Within GGA-PBEsol, Y2PtAu (Fm-3m) is found to have a crystallographic density Dx of 11.04 g/cm^3 and a total DOS at the Fermi energy of 0.69 per eV per atom.
Within PBEsol, of the electrons alone, at long wavelengths, N₂O₃Ti₃ (Cmcm) is found to have a real part of the refractive index of 2.942 and a n_max − n_min of 0.515.
Within r2SCAN meta-GGA, Cl₂LaO₂Sb (Pm) is found to have a formation energy from the elements of -2.37 eV/atom.
CaAlTaO5 (C2/c) was studied in DD-r2SCANH with spin-orbit coupling, where its computed electronic band gap equals 6.85 eV.
AlCsH₄ (I4₁/amd) was studied in r2SCAN+rVV10, where its formation energy from the elements equals -0.30 eV/atom. In experiments on AlCsH4 (phase not stated), the formation enthalpy is -0.285 eV/atom (298 K).
Within r2SCAN+D4, Br₃Cl₃Se₂ (P-1) is found to have a formation energy from the elements of -0.27 eV/atom.
Within anisotropic Eliashberg theory in PBEsol, Ag₃Pt (Pm-3m) is found to have an anisotropic Eliashberg Tc of 0.0 K.
Within r2SCAN+rVV10, LaTe (P6₃/mmc) is found to have a volume of 34.5 Å3/atom. Measurements on LaTe (Fm-3m) find a volume of 33.22 Å³/atom (diffraction).